Simulation summary

HSE predicts that AgGaO<sub>4</sub>Zn<sub>2</sub> in I-42m, #121 has a calculated VBM–CBM gap of 1.6 eV. DSH predicts that ilmenite-type GeO<sub>3</sub>Zn in R-3, #148 (+2.4% biaxial strain in (0001), no Poisson relaxation) has a calculated VBM–CBM gap of 5.1 eV. HSE gives ordered CdBeS<sub>1.5</sub>Se<sub>0.5</sub> in Amm2, #38 (external pressure of 5 GPa) a calculated VBM–CBM gap of 2.7 eV. TM predicts that Ge<sub>2</sub>Sn in Imm2, #44 has a calculated VBM–CBM gap of 0.0 eV. HSE predicts that B<sub>2</sub>LaRuZn in I-4m2, #119 has a calculated VBM–CBM gap of 0.0 eV. r²SCAN predicts that HfN<sub>2</sub>STi in I4mm, #107 has a calculated VBM–CBM gap of 1.0 eV. HISS gives Hf3VC2Si2 in P3m1 a calculated VBM–CBM gap of 0.0 eV. optPBE-vdW predicts that SSeSi in Cmmm, #65 (external pressure of 8 GPa) has a calculated VBM–CBM gap of 1.4 eV. DSH predicts that ordered K<sub>1.25</sub>Li<sub>0.75</sub>O in P-43m, #215 has a calculated VBM–CBM gap of 5.0 eV. HSE predicts that AlKO<sub>8</sub>Se<sub>2</sub> in C2/m, #12 has a calculated VBM–CBM gap of 5.6 eV. HSE06+D3 predicts that Pb2CdI6 in P-31m (-2.25% biaxial strain in the (0001) plane) has a calculated VBM–CBM gap of 3.1 eV. HSE gives AsCa<sub>2</sub>O<sub>7</sub>V in Cm, #8 (uniaxial [100] strain of +0.5%) a calculated VBM–CBM gap of 5.3 eV. LDA predicts that S<sub>5</sub>TeZn<sub>6</sub> in P3m1, #156 (remark: doubtful: the gap is so narrow that the bands may be crossed or inverted) has a calculated VBM–CBM gap of 0.0 eV. rVV10 gives Bi<sub>2</sub>O<sub>4</sub>Sr in C2/m, #12 ((100) plane strained biaxially by +1.5%) a calculated VBM–CBM gap of 2.3 eV. HSE gives Cd2ZnSe3 in Cc a calculated VBM–CBM gap of 1.8 eV. Measurements on Cd2ZnSe3 (alloy, P63mc) find a band gap of 1.99 eV (295 K, photoluminescence). DD-r²SCANH+SOC predicts that InLi<sub>2</sub>Na<sub>3</sub>O<sub>4</sub> in C2, #5 has a calculated VBM–CBM gap of 3.8 eV.